Volume: calculated and measured

A-site-ordered perovskite TmCu3Fe4O12 (Im-3)
- experiment: 9.69 Å³/atom (100 K, diffraction)
- experiment: 9.76 Å³/atom (300 K, diffraction)
- calculated, r2SCAN: 9.58 Å³/atom
- calculated, r²SCAN+U: 9.92 Å³/atom

C6H5O7PSSn2 (P-1)
- experiment: 12.98 Å³/atom (293 K, diffraction)
- calculated, r²SCAN+rVV10: 12.45 Å³/atom

C5H2Cl3N (P21/c)
- experiment: 15.49 Å³/atom (298 K, diffraction)
- calculated, r²SCAN+rVV10: 14.37 Å³/atom

Fe4C13O12S4 (P-1)
- experiment: 17.31 Å³/atom (296 K, diffraction)
- calculated, r²SCAN+rVV10: 15.77 Å³/atom